- TiReS4, isolated sheet, under an in-plane biaxial strain of +1.5%: PBEsol+SOC calculated E_gap 0.00 eV
- orthorhombic W2MoReS8 [Pmm2], -0.75% [100] uniaxial strain: PBE+D3(BJ) unit cell dimension a 3.115 Å, unit cell dimension b 12.13 Å, lattice constant c 5.469 Å, D_calc 7.281 g/cc, mean nearest-neighbor separation 2.393 Å, shortest Re–neighbor distance in the first coordination shell 2.369 Å
- tetragonal NaCuCl2 [P4/mmm]: DFT (PBE) volume 19.5 Å^3/atom
- hexagonal boron nitride: GFN1-xTB (tight binding) volume 9.2 Å^3/atom; vs experimental value: volume = 9.04 Å³/atom (diffraction)
- ZrTiGe2 [R-3m], +1.6% uniaxial strain along [0001], other dimensions held: DFT-LDA electronic DOS in a window of about ±0.2 eV centered on the Fermi energy 0.298 states/eV per atom
- molybdenum disulphide, isolated sheet: revTPSS electron affinity χ 4.17 eV
- SiGe3 [P3m1], +1.5% biaxial strain in the (0001) plane, other dimensions held: PBEsol0 calculated E_gap 1.37 eV
- trigonal tellurium [P3121]: PET-MAD-S 1.6+D3(BJ) (machine-learned potential) lowest optical-branch frequency at the BZ center (negative for an imaginary mode) 86.13 cm⁻¹